Computed values

compound; space group; case; functional; remark; result; experimental value
SnVN₂F₂; No. 6; -; PBEsol; -; mean distance between the tin site and the 6 closest atoms 2.139 Å; -
scandium orthoaluminate; No. 9; -; MACE-MPA-0 (machine-learned potential); without LO-TO splitting; highest Γ-point phonon frequency 756 cm⁻¹; -
Ti₂CN; No. 164; +0.75% uniaxial strain along [0001]; PBE; -; ⟨ε_⊥⟩ -0.130 %; -
Mg2Zn2S3Se; Amm2; -; HSE06@PBE; -; calculated min. direct gap 3.104 eV; -
NbRuMo₂; No. 225; -; PBEsol; doubtful; mean Fermi velocity ⟨v_F⟩ 3.214 10⁵ m/s; -
MnP-type FeP; Pnma; -; PBEsol; -; V/N 11 Å³ per atom; volume 11.80 Å³/atom (diffraction)
W₃MoGe₃Si₅; No. 99; -; PET-OMAD-S (machine-learned potential); -; frequency of the lowest Γ-point optical mode (negative values denote imaginary frequencies) 77.30 cm⁻¹; -
rock-salt aluminium arsenide; -; -; optB88-vdW; -; V/N 19 Å³ per atom; AlAs (F-43m): volume 22.67 Å³/atom (diffraction)
LaReSbBi; No. 139; -; MACE-MPA-0 (machine-learned potential); without LO-TO splitting; highest Γ-point phonon frequency 144 cm⁻¹; -
CoTe; P63/mmc; -; SevenNet-0 (machine-learned potential); -; V/N 18 Å³ per atom; -
Al₆PAs₂Sb₃; No. 156; -; PBEsol; -; ΔH_f -0.2 eV/atom; -
Hf3SnO8; P-4m2; at 6 GPa; r2SCAN; -; V/N 11 Å³ per atom; -